With GLLB-SC, we obtain for MgZnO2 (Pmn21) a calculated smallest direct gap of 4.011 eV. Experiment gives MgZnO2 (alloy, P63mc) a band gap of 4.5 eV (film).
With PBE+D3(BJ), we obtain for the chalcopyrite magnesium silicon nitride(110) surface (film thickness 9.8 Å) an ionization energy of 5.40 eV.
Calculations on FeGeNi₄O₈ (F4̄3m) with PET-OMat-S (machine-learned potential) (remark: not the ground state) yield a bulk modulus of 166 GPa.
Calculations on the iridium monosilicide(001) surface (P2₁3) (film thickness 4.7 Å) with r2SCAN yield an ionization energy of 4.85 eV.
Calculations on a neutral Zr vacancy in CHfNZr (P4/mmm) (relative to the pure elements, supercell of 32 atoms) with PBE (remark: doubtful: it includes the strain energy of another functional's geometry) yield a formation energy of 6.18 eV.
With PET-OMat-S (machine-learned potential), we obtain for CNb₃P₅Ta₃ (R32) a bulk modulus of 145 GPa.
With r2SCAN, we obtain for Hf₂O₃S₅Sn₂ (Cm) a calculated band gap of 0.83 eV.
Calculations on Bi₃S₆Sb (Cm) with PET-OMAD-S+D3(BJ) (machine-learned potential) yield a formation energy of -0.43 eV/atom.
Calculations on ScGaIn2O6 (R3) with MACE-MPA-0 (machine-learned potential) yield a shear modulus (Hill average) of 67.24 GPa, a Young's modulus (Hill average) of 176.8 GPa, a highest zone-centre vibration of the computed cell of 597.8 cm⁻¹, an energy of mixing from ScInO3 and GaInO3 in the R-3 structure of 19.29 meV/atom, a Poisson's ratio (Hill average) of 0.315 and a longitudinal speed of sound in a polycrystal of 6.411 km/s.
Calculations on a Nb-for-Ta substitution in PbTa₃ (Pm3̄n) (8.33% Nb doping) with PBEsol yield a lattice constant a of 5.309 Å, a mean distance from the doped site to its 14 nearest neighbours of 3.088 Å and a change in volume per atom of -0.033 %.
With PBEsol, we obtain for an O-for-S substitution (next to 6 Zr) in CSWZr (P6̄m2) (sublattice concentration 1/8) a lattice constant a of 3.278 Å, a lattice constant c of 11.57 Å, a mean distance from the doped site to its 6 nearest neighbours of 2.511 Å and a change in volume per atom of -2.183 %.
Calculations on CuSn3O4 (I4mm) with rev-vdW-DF2 yield a lattice constant a of 5.406 Å, a lattice constant c of 9.542 Å, a density of 5.760 g/cm³, a mean distance to the nearest neighbour of 2.061 Å and a mean spacing of the layers of 4.771 Å.